Compound, Space group, Case, Method, Remark, Result, experiment
L12 Cu3Al, #221, -, WC, -, theoretical band gap 0.00 eV, -
sulphur dioxide, #1, under 2 GPa pressure, PET-MAD-S 1.6+D3(BJ) (machine-learned potential), without LO-TO splitting, highest zone-center phonon frequency 1300 cm⁻¹, SO2 (Aea2) at ambient pressure: highest zone-centre phonon 1322 cm⁻¹ (infrared absorption)
Y2Zr2GeSi, #99, -, PET-OMat-S (machine-learned potential), -, elastic constant C44 45.81 GPa; Poisson's ratio (Hill average) 0.294; longitudinal speed of sound in a polycrystal 4.767 km/s; transverse speed of sound in a polycrystal 2.575 km/s; elastic Debye temperature 301.3 K, -
NbSi2, Cmcm, -, r²SCAN, -, density of states within about 0.2 eV of the Fermi level 0.379 states/eV per atom, -
MgCd4S2Se3, #160, -4.5% uniaxial deformation along [0001], r²SCAN, -, "energy relative to the unstrained cell 10.79 meV/atom; uniaxial stress, positive in tension -2.741 GPa", -
Sc2O, #129, -, r²SCAN, -, density of states within about 0.2 eV of the Fermi level 0.694 states/eV per atom, -
CdHfN2, #156, -, r²SCAN, -, theoretical smallest direct gap 1.448 eV, -
HgSn2ZnTe4, #12, -, r²SCAN, -, formation energy -0.20 eV per atom, -
YPd2Al, #194, -, GGA-PBEsol, -, volume 18.3 Å³ per atom, -
Au2SnSb, #166, (11-20) plane strained biaxially by +1.5%, r²SCAN+rVV10, -, "density of states within about 0.2 eV of the Fermi level 0.440 states/eV per atom; mean Fermi velocity 10.37 10⁵ m/s; energy relative to the unstrained cell 2.983 meV/atom; mean in-plane stress, positive in tension 1.355 GPa", -
Ti2V2Mn, #139, -, HSE12s, -, density of states within about 0.4 eV of the Fermi level 0.515 states/eV per atom, -
Y2ZrZn3, #12, -, GGA-PBEsol, -, density of states within about 0.4 eV of the Fermi level 0.915 states/eV per atom, -
LaFeF6, #225, "+1.6% biaxial strain parallel to (110), zero out-of-plane strain", r²SCAN, -, lowest optical phonon at the zone centre (negative if imaginary) 48.34 cm⁻¹, -
Sn5S2Se2Te, R3m, -, r²SCAN, -, lowest optical phonon at the zone centre (negative if imaginary) 29.80 cm⁻¹, -
L12 TiCo3, -, -, r²SCAN+SOC, doubtful, theoretical band gap 0.00 eV, -
Hf2Mo, #123, -, GGA-PBEsol, -, bulk modulus 139 GPa, -
VRuCoPt, #2, -, HSEsol, -, theoretical band gap 0.00 eV, -
LaIn, Cmcm, -, DFT-LDA, doubtful: it includes the strain energy of another functional's geometry, formation energy -0.45 eV per atom, -
BaCaHgSb2, Cmc21, -, SevenNet-0 (machine-learned potential), -, volume 34.1 Å³ per atom, -
Ti2AgAl3, R-3m, -, r²SCAN, -, density of states within about 0.2 eV of the Fermi level 0.451 states/eV per atom; spin polarisation near the Fermi level -46.24 %; largest spin moment on one atom 0.847 μB, -
Ba2AlSi3, #44, -, r²SCAN, -, density 4.032 g/cm³; mean distance to the nearest neighbour 2.735 Å; lattice constant a 4.597 Å; lattice constant b 4.703 Å; lattice constant c 14.70 Å; mean distance from the Ba site to its 12 nearest neighbours 3.466 Å, -
BaGaSb, P3m1, -, DFT-LDA, -, bulk modulus 43 GPa, -
KNa2ZnH5, Immm, -, GGA-PBEsol, -, hole mass (harmonic mean over directions) 0.461 m_e; shear modulus (Hill average) 20.24 GPa; Young's modulus (Hill average) 49.64 GPa; Poisson's ratio (Hill average) 0.226; longitudinal speed of sound in a polycrystal 5.037 km/s, -
Au2ZnSnS3Se, #1, -, HSE, -, theoretical band gap 2.10 eV, -